Formula, Symmetry, Case, Theory, Result, lab value
rhombohedral aluminum indium oxide (AlInO3), #167, +2% biaxial strain in the (0001) plane, MACE-MPA-0 (machine-learned potential), cell volume per atom 10.5 Å3/atom, -
monoclinic C3 Ge5 Si8, #8, +2.4% biaxial strain in the (001) plane, PBE+D3(BJ), density of states within about 0.4 eV of the Fermi energy 0.130 states/eV per atom, -
monoclinic Li5 O5 Sb1, #12, -1.5% uniaxial strain along [001], PBE, directional harmonic mean hole mass ⟨1/mh*⟩⁻¹ 1.496 mₑ; strain-induced change in total energy 1.254 meV per atom; uniaxial stress (tension positive) -2.634 GPa, -
VMn12Fe10B6, F-43m, -, PBE, net magnetic moment μ 0.81 μ_B/atom, -
AuCu3-type lanthanum tristannide, -, -, r2SCAN+D3(BJ), calculated band gap Eg 0.00 eV, "band gap = 0 eV (a metal, no gap)"
cubic dititanium carbide, -, +0.8% biaxial strain in the (110) plane, PBEsol, density of states within about 0.4 eV of the Fermi energy 0.524 states/eV per atom; strain-induced change in total energy 1.576 meV per atom; mean biaxial stress (tension positive) 2.533 GPa, -
hexagonal intermetallic LaCu2, #191, -, PBEsol, cell volume per atom 19.8 Å3/atom, volume = 20.76 Å³/atom (diffraction)
rhombohedral manganese nickel palladium antimonide (Mn2NiPdSb2), #160, -, PET-OMat-S (machine-learned potential), lowest optical phonon frequency at Γ (imaginary shown as negative) 76.51 1/cm, -
hexagonal S1 Se1 W1, #187, -, PBE+D3(BJ), cell volume per atom 18.6 Å3/atom, -
hexagonal intermetallic NiAg9, #187, -, LAK, net magnetic moment μ 0.06 μ_B/atom, -
trigonal rubidium platinum palladium carbide (Rb4PtPdC4), #164, -3% biaxial strain in the (0001) plane, LDA, calculated band gap Eg 1.36 eV, -
tetragonal ordered In0.5Ga0.5P0.5As0.5, #115, -2.4% biaxial strain in the (110) plane, PBEsol, strain-induced change in total energy 9.415 meV per atom; mean biaxial stress (tension positive) -2.634 GPa, -